DFT results

RbY(TeO3)2 (Pnma, orthorhombic)
functional: r2SCAN0
calculated band gap: 5.32 eV

tetragonal scheelite BiVO4, with r2SCAN cell and atomic positions
functional: PBE0
calculated band gap: 4.00 eV

cubic BaZrO3
functional: HSE06
calculated band gap: 4.71 eV
experiment: band gap 5.0 eV (perovskite, powder, optical spectroscopy)

Ca10Ge16B6O51 (Pba2, orthorhombic)
functional: PBE+D3
calculated band gap: 2.98 eV

spinel CdCr2Se4 (Fd-3m, cubic), with r2SCAN cell and atomic positions
functional: HSE06
calculated band gap: 1.30 eV
experiment: band gap 1.3 eV (300 K)

CdIn2S4 (Fd-3m, cubic), with r2SCAN cell and atomic positions
functional: PBE0
calculated band gap: 2.86 eV
experiment: band gap 2.28 eV (300 K, indirect, absorption)

B6P (R-3m, rhombohedral)
functional: HSE06
calculated band gap: 3.27 eV
experiment: band gap 3.3 eV (300 K, indirect)

monoclinic GeP, geometry optimized at the r²SCAN+rVV10 level
functional: evGW0
calculated band gap: 1.27 eV
experiment: band gap 0.9 eV

tetragonal TlSe
functional: rVV10
calculated band gap: 0.00 eV
experiment: band gap 0.74 eV (298 K)

perovskite PrScO3
functional: B3LYP
remark: 4f levels left out
calculated band gap: 6.30 eV
experiment: band gap 4.74 eV

hexagonal InGaO3, with r2SCAN cell and atomic positions
functional: TASK
calculated band gap: 3.26 eV
experiment: InGaO3 (β-Ga2O3 type, C2/m): band gap 3.3 eV (approximate)

Ba2GdInTe5 (Cmc2_1, orthorhombic)
functional: AM05
calculated band gap: 0.62 eV